[M11] half-Heusler LiZnAs (F-43m): calculated band gap = 5.64 eV; vs observed: band gap 1.51 eV
[HSE06] MgZn4Se5 (I-4): calculated band gap = 2.65 eV
[r2SCAN] MnSnN2 (I-42d), on the lattice of ZnSnN2: magnetic moment = 1.25 μB/atom
[r2SCAN] MgO6Sr5 (C2/m, no. 12), +3% biaxial strain in the (100) plane, other dimensions held (remark: without LO-TO splitting): ω_max(Γ) = 434 cm⁻¹
[PBEsol] B2InLuO6 (R-3, no. 148): bulk modulus K = 160 GPa
[LDA] S3Se5W4 (P3m1, no. 156), -2.4% biaxial strain in the (0001) plane: calculated smallest valence-to-conduction band gap at the same k-point = 1.067 eV
[PET-MAD-S 1.6 (machine-learned potential)] Cu3Sn (I4/mmm): volume per atom = 14.1 Å3/atom; vs observed: Cu3Sn (Cmcm): volume 14.29 Å³/atom (293 K, diffraction)
[OFR2] AuMo2Pt (Cmmm, no. 65): density of states within about 0.2 eV of the Fermi energy = 0.882 states/eV per atom, ⟨vF⟩ = 3.775 10⁵ m/s
[optB86b-vdW] GeRu2SiY (I4mm, no. 107), +1% biaxial strain in the (001) plane: volume per atom = 17.3 Å3/atom
[HISS] CoNi2Pd (P4/mmm, no. 123) (remark: doubtful: it relaxed to a cell whose proportions differ from the given one's by over 8%): calculated band gap = 0.00 eV
[HSE06] NaScTe2 (R3m, no. 160): calculated band gap = 1.61 eV; vs observed: NaScTe2 (R-3m): band gap 1.2 eV (powder, optical absorption)
[PBEsol] As2B3Sb (Imm2, no. 44): volume per atom = 14.9 Å3/atom